First-principles data

At the HSE level, a Sn_Ga center in magnesium silver gallium telluride (Mg2AgGaTe4) [I-42m] (1 in 4) shows a computed largest spacing between adjacent energy levels near the Fermi level of 1.091 eV and a computed energy gap between occupied and unoccupied states of 0.000 eV.
According to HSE, the (10-11) surface of W7Ni6 intermetallic [R-3m] (8.1 Å film) has a vacuum work function of 4.6 eV.
At the mBEEF level, La6Ge2Te3S [P-1] shows a density of states N(E) averaged over approximately E_F ± 0.4 eV of 0.406 states/eV per atom.
According to GGA-PBEsol, a Vac_Se^0 center (site 6 of 6) in magnesium cadmium zinc selenide (Mg3CdZn2Se6) [Cm] (36-atom cell, from the pure elements) has an E_form of 3.6 eV.
At the GGA-PBEsol level, a Co_Ru center in RuIr3 intermetallic [I4/mmm] (1 in 8) (remark: doubtful) shows a ΔE_sub of 0.2 eV.
At the r²SCAN level, a neutral Mg-on-As antisite (6-fold site) in MgRu6As4 [P-6m2] (33-atom cell) shows a density of states N(E) averaged over approximately E_F ± 0.4 eV of 0.730 states/eV per atom.
At the GGA-PBEsol level, a Sb_Sn center in Rh3BSn [I4/mcm] (1 in 6) shows a density of states N(E) averaged over approximately E_F ± 0.4 eV of 0.462 states/eV per atom.
At the HSE level, Mo3Si5C8 [R3m] shows a density of states N(E) averaged over approximately E_F ± 0.4 eV of 0.230 states/eV per atom.
According to r²SCAN, PdAuSnBi intermetallic [P3m1] has a density of states N(E) averaged over approximately E_F ± 0.4 eV of 0.432 states/eV per atom.
According to LDA, a neutral Hf vacancy (18-fold site) in Hf2Co12Si7 [P-6] (42-atom cell) (remark: doubtful: the moment doesn't fit the electron count, so bands are partly filled on this k-mesh) has a net spin magnetization integrated over the cell of 1.416 Bohr magnetons and a maximum spin magnetic moment on a single atom of 0.145 Bohr magnetons.
At the HSE level, a Vac_Ca^0 center in double perovskite CaHe2ZrF6 (40-atom cell) shows a net spin magnetization integrated over the cell of 2 Bohr magnetons.
At the RPA@r2SCAN level, Ca2Pd2AsP [Cm] shows an enthalpy of mixing ΔH_mix from the P-6m2 end members CaPdAs and CaPdP of 4.542 meV atom⁻¹.
According to MACE-MPA-0 (machine-learned potential), a Zn_Ga center in gallium titanium oxide (Ga2Ti2O7) [P21/c] (1 in 8) has a ΔE_sub of 1.8 eV.
According to LDA, the (100) surface of barium indium telluride (BaIn2Te4) [I422] (16.9 Å film) has a computed min. direct gap of 1.135 eV.
According to r2SCAN+D3(BJ), a Ti_Te^0 center in Hf3TiSe6Te2 [P2/m] (24-atom cell) has a density of states N(E) averaged over approximately E_F ± 0.4 eV of 0.484 states/eV per atom.
According to r²SCAN, Al substituting for Sn (next to 4 Hf, 4 Nb and 1 Zr) in HfZrNb2Sn2 [I4mm] (1 in 10) has a density of states N(E) averaged over approximately E_F ± 0.4 eV of 0.593 states/eV per atom.
At the HSE level, Cd12SnSi11P18As6 [P1] shows an a of 10.56 Å, a unit-cell parameter b of 10.56 Å and a lattice constant c of 11.58 Å.
At the GGA-PBEsol level, vanadium tungsten molybdenum silicide (VWMo2Si8) [Cmm2] shows a heat of formation of -0.5 eV/atom.
According to PET-OMat-S (machine-learned potential), MnAl5Cd [Ama2] has a mean atomic volume of 16 Å3/atom.
According to optB88-vdW, a sheet of LuScS2Br2 [Pmm2] (2 layers) has a conduction-band effective mass of 1.12 m₀.
At the r2SCANh level, alpha-LaS2 [P21/c] shows a computed E_g of 1.4 eV.
According to SevenNet-0 (machine-learned potential), a Sb_Se center (site 2 of 2) in Hg4S3Se [P3m1] (1 in 6) has a ΔE_sub of 0.6 eV.
According to DD-RSH-CAM, monoclinic gadolinia has a computed largest spacing between adjacent energy levels near the Fermi level of 6.133 eV, a computed energy gap between occupied and unoccupied states of 6.133 eV and a maximum spin magnetic moment on a single atom of 6.983 Bohr magnetons. Experimentally, Gd2O3 (C2/m) has an optical gap of 5.1 eV (roughly, at an unstated temperature, by electron energy-loss spectroscopy, on a thinned polycrystal).
According to r²SCAN, a Zr_Nb center in potassium tantalum niobium oxide (K2TaNbO6) [Cm] (1 in 4) (remark: doubtful: the moment doesn't fit the electron count, so bands are partly filled on this k-mesh) has a net spin magnetization integrated over the cell of 0.762 Bohr magnetons and a maximum spin magnetic moment on a single atom of 0.051 Bohr magnetons.